- rhombohedral GeZrO3 in R3m, No. 160: MACE-MPA-0 (machine-learned potential) shear modulus (VRH average) 39.54 GPa, E_Hill 106.0 GPa, c11 216.2 GPa, c12 119.4 GPa, c13 68.59 GPa, c33 119.8 GPa
- orthorhombic Cu3TeF8 in C222, No. 21: DFT (r2SCAN) density of states within about 0.4 eV of the Fermi energy 0.321 states/eV per atom, spin polarization P close to the Fermi level -95.51 %, maximum spin magnetic moment on a single atom 0.349 μB
- orthorhombic SnH3Cl in Cmc21, No. 36, P = 1 GPa: rev-vdW-DF2 effective mass of electrons 0.43 mₑ
- tetragonal CeRu2As2 in I4/mmm, No. 139, under biaxial strain of +2% in the (001) plane: DFT (PBEsol) a-axis length 4.225 Å, lattice constant c 10.03 Å, theoretical density 9.129 g cm⁻³, average distance from each atom to its closest neighbor 2.603 Å, minimum distance from Ru to its nearest neighbors 2.441 Å, maximum first-shell bond length around ruthenium 2.441 Å; vs experimental value: unstrained CeRu2As2 (I4/mmm): a = 4.17, c = 10.387 Å (300 K, powder XRD)
- CdSn4Se5 in I4/m, -1.5% biaxial strain in the (001) plane: rMS-RPBEl (remark: doubtful: the cells may differ in a second way, such as a distortion that only some of them made, so their differences needn't come from the stated change) E_strained − E_unstrained 4.033 meV per atom, average in-plane stress (σxx + σyy)/2 (tensile > 0) -1.899 GPa
- orthorhombic BaNd2O4 in Cmcm, No. 63: DFT (PBEsol) net spin moment 0.9 μB/atom
- rhombohedral Y3MoO6 in R-3, No. 148: DFT (r2SCAN) (remark: doubtful: a missing or small moment may come from starting with too little spin, or none) density of states within about 0.4 eV of the Fermi energy 0.574 states/eV per atom
- trigonal Sn3P2Se6 in P-3, No. 147: hybrid DFT (HSE06) computed minimum vertical band gap 1.095 eV
- tetragonal Cr2NiGe in P4/mmm, No. 123: DFT-LDA lowest zone-centre optic mode frequency (negative when imaginary) 133.5 cm-1
- Ni2MnSb in Pm-3m, -3.6% biaxial strain in the (001) plane, other dimensions held: DFT (PBEsol) density of states within about 0.4 eV of the Fermi energy 0.571 states/eV per atom, spin polarization P close to the Fermi level 0.62 %, maximum spin magnetic moment on a single atom 3.384 μB, E_strained − E_unstrained 38.21 meV per atom, average in-plane stress (σxx + σyy)/2 (tensile > 0) -13.39 GPa
- FeCoPd4Ni5 in Cm, -3% biaxial strain in the (001) plane: EAM (force field) cell volume per atom 12 A^3/atom
- trigonal TiPt2S2Se4 in P3m1, No. 156, P = 1 GPa: DFT-LDA density of states within about 0.2 eV of the Fermi energy 0.295 states/eV per atom
- orthorhombic Hg3AlSn4 in Cmmm, No. 65: DFT (PBEsol) cell volume per atom 24 A^3/atom
- trigonal ordered Ga0.625Al0.375Te0.125Se0.875 in P3m1, No. 156, (0001) plane strained biaxially by -2.25%, remaining dimensions unchanged: r2SCAN+D3(BJ) hole effective mass (harmonic mean over directions) 0.268 mₑ, E_strained − E_unstrained 11.03 meV per atom, average in-plane stress (σxx + σyy)/2 (tensile > 0) -3.141 GPa
- trigonal PtCoNi in P3m1, No. 156: DFT (r2SCAN) computed electronic band gap 0.0 eV
- monoclinic Sc6Si2BC in C2/m, No. 12: PET-OMat-S (machine-learned potential) bulk modulus B0 90 GPa